rhombohedral BiNaS$_{2}$ in No. 166 / PBE / volume 25 Å³/atom
trigonal K$_{2}$GeF$_{6}$ / PBEsol / volume 14 Å³/atom [measured: volume 14.13 Å³/atom (diffraction)]
rhombohedral ordered Sn$_{0.75}$Si$_{0.25}$O$_{2}$ in No. 148, biaxial ε$_{∥}$ = +1.5%, (10$\bar{1}$0) plane / rigid-ion Morse (force field) / volume 10 Å³/atom
hexagonal Sn$_{2}$CuAu in No. 187, biaxial ε$_{∥}$ = -1.6%, (0001) plane / MACE-MPA-0 (machine-learned potential) / volume 21 Å³/atom
rhombohedral Al$_{2}$MgO$_{4}$ in No. 160, biaxial ε$_{∥}$ = -0.5%, (0001) plane / PBE / volume 10 Å³/atom [measured: unstrained Al2MgO4 (Fd-3m): volume 9.45 Å³/atom (diffraction)]
orthorhombic ordered Ge$_{0.375}$Si$_{0.625}$ in No. 38, biaxial ε$_{∥}$ = +3%, (001) plane / Tersoff (force field) / volume 22 Å³/atom
monoclinic ordered Zr$_{0.5}$Ti$_{0.5}$O$_{2}$ in No. 12 / MACE-MPA-0+D3(BJ) (machine-learned potential) / volume 14 Å³/atom
monoclinic Sn$_{2}$NiCo$_{2}$S$_{2}$ in No. 12 / PBE / volume 16 Å³/atom
CsTlHBr in P4mm / PBE / volume 39 Å³/atom
tetragonal ordered ZnS$_{0.5}$Se$_{0.5}$ in No. 115 / RPBE+D3 / volume 21 Å³/atom
trigonal ordered Sn$_{0.8}$Ge$_{0.2}$Se$_{2}$ in No. 164 / PBE+D3(BJ) / volume 25 Å³/atom
Ga6Al2TeSe7 in P3m1, +1% biaxial strain in the (10-10) plane / r2SCAN+D3(BJ) / volume 26 Å³/atom